Computed values

DFT-r2SCAN predicts that CdHgSe2Te2Zn2 (Cm, monoclinic) has a V/N of 29 Å3/atom.
DFT-HSE06 predicts that β-HV2 (C2/m, monoclinic) has a V/N of 9 Å3/atom.
DFT-PBEsol gives HgSSeTe2Zn3 (Cm, monoclinic) a hole eff. mass (directional harmonic avg.) of 0.113 m₀, a Voigt–Reuss–Hill shear modulus of 22.75 GPa, a Young's modulus (Voigt–Reuss–Hill average) of 60.07 GPa, a Γ-point frequency of the computational cell's topmost phonon branch of 289.3 cm-1, an excess enthalpy over a mechanical mixture of I-42m Hg4SSeTe2 and I-42m Zn4SSeTe2 of 4.984 meV atom⁻¹ and a Poisson's ratio ν_H in the Hill approximation of 0.321.
DFT (LDA) gives Cu2Sr2Zn (Immm, orthorhombic) (remark: doubtful: it includes the strain energy of another functional's geometry) a formation energy from the elements of 0.0 eV per atom.
DFT (LDA) gives Rb2NaZnF6 (Fm-3m) (remark: doubtful: the average over energy may be far from the value at the Fermi level itself, and can even change the other way) an average DOS within approximately ±0.2 eV of the Fermi level of 0.827 states/eV per atom.
PET-MAD-S 1.6 (machine-learned potential) gives B1 CTa (under uniaxial strain of -1.5% in the [111] direction) a V/N of 11 Å3/atom. When unstrained CTa (Fm-3m) is measured, the volume is 11.04 Å³/atom (diffraction).
N12 gives Ag4GeSiTe6 (Cm, monoclinic) an excess enthalpy over a mechanical mixture of Imm2 Ag2GeTe3 and Imm2 Ag2SiTe3 of -2.084 meV atom⁻¹.
DFT-HSE06 gives HNa3Te (Pm-3m, cubic) a calculated bandgap of 3.5 eV.
DFT (LDA) gives AgBa2CoN (P4/mmm, tetragonal) an average DOS within approximately ±0.4 eV of the Fermi level of 0.507 states/eV per atom.
DFT-PBEsol predicts that Al2GaInP4 (I-4, tetragonal) has a static dielectric constant κ of 12.
DFT-PBEsol predicts that BrClMgO2Sr2 (I4mm, tetragonal) has an elastic tensor component C13 of 23.04 GPa, an elastic tensor component C33 of 43.83 GPa, an elastic tensor component C44 of 25.79 GPa, a Poisson's ratio ν_H in the Hill approximation of 0.212, a polycrystalline longitudinal elastic wave velocity v_l of 4.632 km/s and a polycrystalline transverse sound velocity of 2.799 km/s.
DFT-r2SCAN gives MgSSeZn (Cc, monoclinic) a V/N of 23 Å3/atom.